TiGe2O6 [C2] by LAK -> electron band mass 1.06 mₑ
orthorhombic tridymite (SiO2) [C2221] by MACE-MPA-0 (machine-learned potential) -> atomic volume 15.8 A^3/atom; vs expt.: volume 15.08 Å³/atom (diffraction)